Simulation summary

Y2Ti2Rh3 (R-3m, no. 166) was studied in GGA-PBEsol, where its atomic volume equals 19 A^3/atom. Within r²SCAN, TaV5C4 (P4/m) is found to have an atomic volume of 10 A^3/atom. Within r²SCAN+rVV10, GeAs2Te4 (R-3m) (+1% uniaxial strain along [11-20]) is found to have an atomic volume of 28 A^3/atom. Ag9Pd (P4/m, no. 83) was studied in SevenNet-0 (machine-learned potential), where its atomic volume equals 18 A^3/atom. hexagonal close-packed Lu (uniaxial strain ε = +0.75% along [11-20]) was studied in vdW-DF2, where its atomic volume equals 30 A^3/atom. When unstrained Lu (P63/mmc) is measured, the volume is 29.69 Å³/atom (diffraction). Mn5Ni (P4/mmm) was studied in PET-OMat-S (machine-learned potential), where its atomic volume equals 11 A^3/atom. Within r²SCAN, Sr6ZnGa (Cmmm, no. 65) is found to have an atomic volume of 42 A^3/atom. Pt6SiSb (P4/mmm, no. 123) was studied in TM, where its atomic volume equals 15 A^3/atom.